Computed values

KBe2BO3F2 [R32]
functional: mBJ
calculated widest DOS gap near the Fermi level E$_F$: 10.13 eV
calculated energy of the lowest unoccupied state relative to the highest occupied state: 10.13 eV
expt.: optical gap 8.45 eV (UV absorption edge)

InGaO$_3$ [P6$_3$/mmc], N-for-O substitution (3-fold site), 1-in-18 replacement
functional: MACE-MPA-0 (machine-learned potential)
substitution energy E$_{sub}$: 4.06 eV

Mo$_3$Se$_2$S$_4$, isolated sheet
functional: PBE
average in-plane Young's modulus of the sheet: 116.3 N/m

La$_2$O$_2$Se (11$\bar{2}$0) [P$\bar{3}$m1], 8.1-Å-thick slab
functional: PBE
EA: 1.85 eV

Cs$_2$GeF$_6$ (110) [Fm$\bar{3}$m], 13.0-Å-thick slab
functional: MS2
EA: 1.89 eV

AuCuSn$_2$ (010) [Pnnm], 3.6-Å-thick slab
functional: PBEsol
WF: 4.42 eV

ZrTiNb$_2$B$_8$ [Cmmm]
functional: PET-OMat-S (machine-learned potential)
aggregate shear-wave velocity V$_S$: 5.970 km s⁻¹
elastic Debye temperature θ$_D$: 926.1 K

PdNi$_3$Si$_4$ [P2$_1$/m], neutral O in an interstitial position, supercell of 32 atoms
functional: PBE
max. displacement of host atoms: 0.589 Å